| compound | space group | system | method | result | experimental value |
|---|---|---|---|---|---|
| CaSnWO6 | P312 | - | DFT (r2SCAN) | density 6.061 g cm⁻³; mean NN distance 1.996 angstrom; a-axis lattice constant 5.293 angstrom; cell length c 4.952 angstrom; average Ca-site bond length (6 nearest neighbors) 2.410 angstrom | - |
| CaIn4Sb2 | C2/m | - | DFT-PBEsol | density 6.719 g cm⁻³; mean NN distance 3.167 angstrom; a-axis lattice constant 10.88 angstrom; cell parameter along the b axis 4.154 angstrom; cell length c 8.277 angstrom; ∠(a, c) of the conventional cell 101.1 ° | - |
| AgAuTi | I4mm | - | DFT-PBEsol | density 11.89 g cm⁻³; mean NN distance 2.781 angstrom; a-axis lattice constant 3.400 angstrom; cell length c 8.519 angstrom; average Ag-site bond length (14 nearest neighbors) 2.976 angstrom | - |
| Heusler AlNi2Ti | - | - | DFT (r2SCAN) | density 6.387 g cm⁻³; mean NN distance 2.532 angstrom; a-axis lattice constant 5.847 angstrom; average Ni-site bond length (8 nearest neighbors) 2.532 angstrom | density 6.38 g/cm³ (DO3), a = 5.85 Å (L2_1 (Heusler)) |
| MoO2Cl2 | Cc | - | r²SCAN+rVV10 | density 3.169 g cm⁻³; mean NN distance 1.949 angstrom; a-axis lattice constant 14.30 angstrom; cell parameter along the b axis 3.928 angstrom; cell length c 7.700 angstrom; ∠(a, c) of the conventional cell 105.5 ° | MoO2Cl2 (phase not stated): density 3.31 g/cm³ (290 K) |
| BaH6OsSr | F-43m | - | DFT (r2SCAN) | density 5.771 g cm⁻³; mean NN distance 1.964 angstrom; a-axis lattice constant 7.856 angstrom; average distance from Ba to its 12 nearest neighbors 2.787 angstrom; average distance from Sr to its 12 nearest neighbors 2.787 angstrom | - |
| beryllium selenide (BeSe) | P-3m1 | - | r²SCAN+D3(BJ) | density 3.999 g cm⁻³; mean NN distance 2.221 angstrom; a-axis lattice constant 3.638 angstrom; cell length c 6.375 angstrom; average Se-site bond length (4 nearest neighbors) 2.244 angstrom | BeSe (sphalerite, F-43m): density 4.315 g/cm³ |
| ordered InP0.75Sb0.25 | R3m | - | DFT (r2SCAN) | density 5.003 g cm⁻³; mean NN distance 2.587 angstrom; a-axis lattice constant 4.286 angstrom; cell length c 42.19 angstrom; average Sb-site bond length (4 nearest neighbors) 2.756 angstrom | - |
| HfN3VZr | P63mc | - | DFT (r2SCAN) | density 9.333 g cm⁻³; mean NN distance 2.178 angstrom; a-axis lattice constant 3.042 angstrom; cell length c 16.11 angstrom; average V-site bond length (6 nearest neighbors) 2.141 angstrom | - |
| AsIn3P2 | I-4m2 | - | DFT (r2SCAN) | density 5.003 g cm⁻³; mean NN distance 2.577 angstrom; a-axis lattice constant 4.225 angstrom; cell length c 17.90 angstrom; average In-site bond length (4 nearest neighbors) 2.586 angstrom | - |
| PtNiGe2Si2 | R-3m | - | DFT (r2SCAN) | density 8.023 g cm⁻³; mean NN distance 2.443 angstrom; a-axis lattice constant 4.054 angstrom; cell length c 19.86 angstrom; average Pt-site bond length (8 nearest neighbors) 2.520 angstrom | - |
| B2 LiPd | - | - | DFT (r2SCAN) | density 7.262 g cm⁻³; mean NN distance 2.563 angstrom; a-axis lattice constant 2.959 angstrom; average Li-site bond length (8 nearest neighbors) 2.563 angstrom | a = 2.986 Å (diffraction) |
| Be2Cd3STe4 | Imm2 | - | hybrid DFT (HSE06) | density 5.447 g cm⁻³; mean NN distance 2.452 angstrom; a-axis lattice constant 4.236 angstrom; cell parameter along the b axis 21.14 angstrom; cell length c 6.113 angstrom; average distance between each Be atom and its closest neighbour 2.105 angstrom | - |
| AgPt8 | I4/mmm | - | DFT (r2SCAN) | density 19.95 g cm⁻³; mean NN distance 2.790 angstrom; a-axis lattice constant 8.377 angstrom; cell length c 3.960 angstrom; average Ag-site bond length (12 nearest neighbors) 2.795 angstrom | - |
| ordered Mg0.25Hg0.5Zn0.25Te0.25S0.75 | Cm | - | hybrid DFT (HSE06) | density 5.775 g cm⁻³; mean NN distance 2.467 angstrom; a-axis lattice constant 8.422 angstrom; cell parameter along the b axis 8.331 angstrom; cell length c 7.192 angstrom; ∠(a, c) of the conventional cell 125.5 ° | - |
| CaEuSn4 | P2/m | - | DFT-PBEsol | density 6.266 g cm⁻³; mean NN distance 2.994 angstrom; average distance from Ca to its 6 nearest neighbors 3.194 angstrom; average distance from Eu to its 6 nearest neighbors 3.229 angstrom | - |
| As4MgO8 | P-1 | - | DFT (r2SCAN) | density 3.979 g cm⁻³; mean NN distance 1.833 angstrom; a-axis lattice constant 5.702 angstrom; cell parameter along the b axis 5.932 angstrom; average As-site bond length (6 nearest neighbors) 2.297 angstrom | - |
| AgCu2Hf3 | Cmm2 | - | DFT (r2SCAN) | density 12.12 g cm⁻³; mean NN distance 2.731 angstrom; a-axis lattice constant 4.692 angstrom; cell parameter along the b axis 14.07 angstrom; cell length c 6.399 angstrom; average distance from Cu to its 9 nearest neighbors 2.762 angstrom | - |
| Bi2MgNa2Sr | P-4m2 | - | hybrid DFT (HSE06) | density 4.584 g cm⁻³; mean NN distance 3.188 angstrom; a-axis lattice constant 5.075 angstrom; cell length c 8.101 angstrom; average Na-site bond length (13 nearest neighbors) 3.885 angstrom | - |
| aluminum nitride (AlN) | Fm-3m | -2% biaxial strain in the (110) plane | DFT (r2SCAN) | density 4.295 g cm⁻³; mean NN distance 1.977 angstrom; shortest Al nearest-neighbour distance 1.977 angstrom; maximum first-shell Al–neighbour separation r_max 2.003 angstrom; ε_⊥ (normal to the (110) plane) 0.561 % | unstrained AlN (P63mc): density 3.3 g/cm³ (ceramic, AlN > 97%) |
| AsCaPSi | I212121 | - | DFT (r2SCAN) | density 3.156 g cm⁻³; mean NN distance 2.431 angstrom; a-axis lattice constant 6.680 angstrom; cell parameter along the b axis 6.712 angstrom; cell length c 8.171 angstrom; average Ca-site bond length (4 nearest neighbors) 2.930 angstrom | - |
| Mo3Nb4Ta2W3 | Cm | - | DFT (r2SCAN) | density 13.03 g cm⁻³; mean NN distance 2.769 angstrom; a-axis lattice constant 5.614 angstrom; cell parameter along the b axis 9.047 angstrom; cell length c 8.369 angstrom; ∠(a, c) of the conventional cell 109.4 ° | - |
| In2MgS4Sn | I-42m | - | hybrid DFT (HSE06) | density 4.102 g cm⁻³; mean NN distance 2.624 angstrom; a-axis lattice constant 7.911 angstrom; cell length c 6.481 angstrom; average distance from In to its 10 nearest neighbors 3.348 angstrom | - |
| Ti2PdAu3 | P4mm | - | DFT (r2SCAN) | density 13.41 g cm⁻³; mean NN distance 2.759 angstrom; a-axis lattice constant 3.400 angstrom; cell length c 8.497 angstrom; average Ti-site bond length (10 nearest neighbors) 2.793 angstrom | - |